## ScFeGe in P-62m
PBE results
remark: doubtful: it includes the strain energy of another functional's geometry
formation energy from the elements: -0.52 eV/atom

## LiCuO in Cmme, orthorhombic
SevenNet-l3i5 (machine-learned potential) results
formation energy from the elements: -1.05 eV/atom
measured: LiCuO (I4/mmm): formation enthalpy -391.9 kJ/mol (powder, 298 K, oxide melt drop solution calorimetry)

## AgCo in R3̄m, rhombohedral
PBE results
remark: doubtful: it includes the strain energy of another functional's geometry
formation energy from the elements: 0.46 eV/atom

## PbCdSeTe in R3m, rhombohedral
r2SCAN results
remark: doubtful: it includes the strain energy of another functional's geometry
formation energy from the elements: -0.53 eV/atom

## ordered Ga₀.₈Al₀.₂Sb in I4̄m2, tetragonal
PBE results
formation energy from the elements: -0.16 eV/atom

## Gd₂IrCo₂Ge₅ in Ima2, orthorhombic
PBE+U results
formation energy from the elements: -0.61 eV/atom

## Ba₂GaTaO₆ in P4/mmm, tetragonal
PBE results
formation energy from the elements: -2.71 eV/atom

## TaV₆N₇ in R3̄, rhombohedral
rev-vdW-DF2 results
remark: doubtful: it includes the strain energy of another functional's geometry
formation energy from the elements: -1.19 eV/atom